* Rb2 Se5 (P2_12_12_1, #19): PBE ρ_calc 3.748 g/cm3, average nearest-neighbour interatomic distance 2.705 angstrom, a-axis lattice constant 6.870 angstrom, unit-cell parameter b 7.123 angstrom, cell parameter along the c axis 20.49 angstrom, mean radius of the first coordination shell around the rubidium site 3.740 angstrom; vs experiment: a = 6.91, b = 7.135, c = 18.299 Å (diffraction, on the paper's own axes)